Within hybrid DFT (HSE06), rhombohedral CsIrTe2 in R-3m (+1.5% uniaxial strain along [0001]) is found to have a calculated Eg^dir of 1.639 eV.
rhombohedral Hf2WAl3 in R-3m (+3% uniaxial strain along [0001], other dimensions held) was studied in DFT (PBEsol) (remark: without LO-TO splitting), where its highest-frequency Γ mode without LO–TO splitting equals 485 cm-1.
In2Ga2AlAs5 in R3m was studied in PET-MAD-S 1.6 (machine-learned potential), where its formation energy equals -0.42 eV/atom.
tetragonal Nb2WMo in P4/mmm was studied in MACE-MPA-0 (machine-learned potential), where its B0 equals 264 GPa.
monoclinic SrCa2Cd3O6 in C2/m was studied in DFT (PBEsol), where its formation energy equals -2.03 eV/atom.
monoclinic Au4SnSiBi4 in Pm (+1.5% biaxial strain in the (001) plane, other dimensions held) was studied in OFR2, where its electronic density of states near the Fermi level (within about 0.2 eV) equals 0.469 states/eV per atom.
Hf4N in Pm-3m (-2.25% uniaxial strain along [001]) was studied in revTPSS, where its V/N equals 17.6 Å3/atom.
Within PET-MAD-S 1.6 (machine-learned potential), HfO2 in P42/nmc (remark: without LO-TO splitting) is found to have a highest-frequency Γ mode without LO–TO splitting of 685 cm-1. As measured, HfO2 (P21/c) has a highest zone-centre phonon of 773 cm⁻¹ (Raman scattering).
Within WC, tetragonal Re2CoAl3 in P4/mmm (remark: doubtful: it includes the strain energy of another functional's geometry) is found to have a formation energy of -0.17 eV/atom.
LuTiSbO6 in P312 was studied in DFT (r2SCAN), where its electron band mass equals 1.00 m_0.
trigonal Co2ZnGe2 in P-3m1 was studied in DFT (PBEsol), where its electrical resistivity at 300 K equals 17.8 μΩ cm.
Within PET-MAD-S 1.6 (machine-learned potential), hexagonal Ta3Sn2PbSe6 in P-62m is found to have a V/N of 24.2 Å3/atom.
Sc2CuZn3 in R-3m was studied in rSCAN (remark: doubtful: it includes the strain energy of another functional's geometry), where its formation energy equals -0.37 eV/atom.
Within r2SCAN-L, orthorhombic MgGeAsP in I2_12_12_1 (remark: doubtful) is found to have an electron band mass of 0.16 m_0.
Within MS1, trigonal BaVBiO6 in P312 is found to have a V/N of 16.0 Å3/atom.
monoclinic Ti2CuAl3 in Pm was studied in PET-OMat-S (machine-learned potential), where its B0 equals 104 GPa.
rutile VO2 in P4_2/mnm was studied in SCAN+rVV10, where its magnetic moment equals 0.33 μB per atom.
tetragonal La2TaNb3Ru6 in I4mm was studied in BEEF-vdW, where its formation energy equals -0.27 eV/atom.
Within DFT (r2SCAN), tetragonal BaCa3Se4 in P4/mmm (at 4 GPa) is found to have a minimum optical phonon frequency ω_min at the Γ point (imaginary modes negative) of 46.53 cm-1, a ⟨ε∞⟩ of 5.189, an orientationally averaged refractive index in the long-wavelength limit of 2.278 and an extraordinary minus ordinary refractive index of 0.001.
Within hybrid DFT (HSE06), MoI6 in R-3 (at 8 GPa) is found to have a calculated bandgap of 0.00 eV.
trigonal Hf3S2Se2Te2 in P3m1 (-0.75% biaxial strain in the (0001) plane) was studied in HSE06+D3(BJ), where its electronic density of states near the Fermi level (within about 0.2 eV) equals 0.144 states/eV per atom, its strain energy equals 1.160 meV/atom and its mean in-plane normal stress in the tension-positive convention equals -1.009 GPa.
Within DFT (PBEsol), InNbO4 in Pnc2 (+1.2% biaxial strain in the (001) plane) is found to have a minimum optical phonon frequency ω_min at the Γ point (imaginary modes negative) of 120.5 cm-1, a ⟨ε∞⟩ of 5.410 and an orientationally averaged refractive index in the long-wavelength limit of 2.326.
cubic IrPdCuAl in F-43m was studied in hybrid DFT (HSE06), where its minimum optical phonon frequency ω_min at the Γ point (imaginary modes negative) equals 160.5 cm-1.
trigonal HfTiSe2Te2 in P3m1 (+2% biaxial strain in the (0001) plane) was studied in r2SCAN+rVV10 (remark: without LO-TO splitting), where its highest-frequency Γ mode without LO–TO splitting equals 270 cm-1.